DFT results

Task: estimate the r2SCAN meta-GGA result for α-BeO.
Answer: C33 502 GPa, C44 149 GPa and C66 168 GPa
Measurements on BeO (P63mc) find a C33 of 491.6 GPa (bromellite, single crystal), a C44 of 147.7 GPa (single crystal, 300 K) and a C66 of 167 GPa (hexagonal).

Q: What does BLYP give for geikielite (MgTiO3) (R-3)?
A: The C33 is 249 GPa, the C44 is 67.5 GPa and the C66 is 89.2 GPa.

Task: estimate the r2SCAN+rVV10 result for gamma-CuBr.
Answer: C33 61.0 GPa, C44 15.9 GPa and C66 15.9 GPa
Experimentally, it has a C44 of 14.7 GPa.

Task: estimate the PBE+D3 result for scheelite HfGeO4.
Answer: C33 317 GPa, C44 74.5 GPa and C66 97.7 GPa

Task: estimate the revTPSS result for perovskite KMgF3 (Pm-3m).
Answer: C33 134 GPa, C44 46.7 GPa and C66 46.7 GPa
Measurements on it find a C44 of 49.83 GPa.

Q: What does r2SCAN+rVV10 give for chalcopyrite CuAlS2 (I-42d, #122)?
A: The C33 is 126 GPa, the C44 is 52.4 GPa and the C66 is 51.7 GPa.

Task: estimate the PBE0 result for InSb.
Answer: C33 67.0 GPa, C44 31.5 GPa and C66 31.5 GPa
Experimentally, InSb (F-43m) has a C44 of 30.2 GPa (cubic, single crystal, 298 K).

Task: estimate the vdW-DF3-opt2 result for A15 Cr3Si.
Answer: C33 497 GPa, C44 144 GPa and C66 144 GPa
In experiments on Cr3Si (Pm-3n), the C44 is 128.7 GPa (single crystal, ultrasonic wave speeds).

Q: What does r2SCAN+D3 give for L10 NbIr?
A: The C33 is 487 GPa, the C44 is 144 GPa and the C66 is 51.2 GPa.

Task: estimate the DFT (PBEsol) result for perovskite KNiF3 (Pm-3m, #221).
Answer: C33 165 GPa, C44 35.0 GPa and C66 35.0 GPa

Task: estimate the PBE+D3 result for rock-salt NaBr (Fm-3m).
Answer: C33 51.8 GPa, C44 10.0 GPa and C66 10.0 GPa
As measured, it has a C44 of 9.98 GPa (cubic, single crystal, 300 K).

Task: estimate the optB88-vdW result for Ta2AlC MAX phase (P63/mmc, #194).
Answer: C33 323 GPa, C44 150 GPa and C66 109 GPa